Formula; Space group; Case; Theory; Remark; Result; experiment
orthorhombic HfGe2SiO8; #59; -; HSE06 hybrid DFT; -; "calculated minimum direct band gap 3.954 eV; median optical excitation energy 12.55 eV"; -
monoclinic C2H8N2; #14; -; DD-RSH-CAM; -; calculated minimum direct band gap 8.241 eV; -
monoclinic C26H16O2; #14; -; rVV10; doubtful: the cell isn't fully relaxed; calculated minimum direct band gap 1.757 eV; -
hexagonal NaBeP; #194; -; optPBE-vdW; -; calculated minimum direct band gap 1.863 eV; -
trigonal Zr3PtS6Se2; #156; -; rev-vdW-DF2; -; calculated minimum direct band gap 0.980 eV; -
tetragonal LiAgCrO4; #82; on the lattice of LiAgMoO4; DD-RSH-CAM; -; calculated minimum direct band gap 4.549 eV; -
monoclinic Cd4GeSiO8; #10; on the lattice of Cd4SnSiO8; evGW@r2SCAN; -; calculated minimum direct band gap 2.024 eV; -
orthorhombic Rb4K8SbAsBi2; #44; at 2 GPa; mTASK; -; calculated minimum direct band gap 3.172 eV; -
monoclinic BaAl4O7; #15; -; DFT (PBEsol); -; calculated minimum direct band gap 3.670 eV; -
tetragonal Sr3AsClBr2; #123; +1% biaxial strain in the (001) plane, other dimensions held; LC-ωPBE; -; calculated minimum direct band gap 7.128 eV; -
NbF5; P4/n; at 3 GPa; r2SCAN+D3(BJ); -; calculated minimum direct band gap 5.428 eV; -
BaSrCa2Bi2O; I4mm; -; HSE06 hybrid DFT; -; "calculated minimum direct band gap 1.207 eV; mh* (harmonic average over directions) 0.230 m₀"; -
rhombohedral Na2AgTlF6; #146; at 2.5 GPa; GLLB-SC; -; calculated minimum direct band gap 3.741 eV; -
RbIF; I4/mmm; -; M06-2X; -; calculated minimum direct band gap 5.305 eV; -
Rb3SiTe3; C2/m; -; DFT (PBEsol); -; calculated minimum direct band gap 1.991 eV; -
orthorhombic Cd8SSe2Te5; #25; -; LC-ωPBE; doubtful: differences from other cells or methods may come from unequal k-meshes, smearings or other settings; calculated minimum direct band gap 5.813 eV; -
orthorhombic GaAl4As4Sb; #44; -0.75% biaxial strain in the (001) plane; SCAN; -; calculated minimum direct band gap 1.204 eV; -
tetragonal ordered Al0.8Ga0.2N; #82; -; PBEsol+D3; -; calculated minimum direct band gap 3.593 eV; -
orthorhombic Ga2O3; #62; -; TPSSh; -; calculated minimum direct band gap 2.770 eV; Ga2O3 (β, C2/m): smallest direct gap 4.9 eV (ARPES)
trigonal Ti3Si5C8; #156; +2% biaxial strain in the (11-20) plane; TASK; -; calculated minimum direct band gap 1.151 eV; -
tetragonal LiCu2AgZrSe4; #111; +1.5% shear strain between [001] and [100]; HSE06 hybrid DFT; -; "calculated minimum direct band gap 2.702 eV; strain energy per atom 0.268 meV per atom; shear stress 0.240 GPa"; -
trigonal HfSn2SSe5; #156; +1.5% uniaxial strain along [1-100]; HSE06+D3; -; "calculated minimum direct band gap 1.728 eV; strain energy per atom 1.911 meV per atom; axial stress under uniaxial loading (tensile positive) 1.604 GPa"; -
orthorhombic Ag3PS4; #31; -3.6% uniaxial strain along [010], other dimensions held; Hartree-Fock; -; calculated minimum direct band gap 9.423 eV; unstrained Ag3PS4 (Pmn21): optical gap 2.43 eV (at room temperature, by diffuse reflectance)
trigonal In3Al3P2As4; #156; +0.75% biaxial strain in the (0001) plane; PBEsol+D3(BJ); -; calculated minimum direct band gap 0.667 eV; -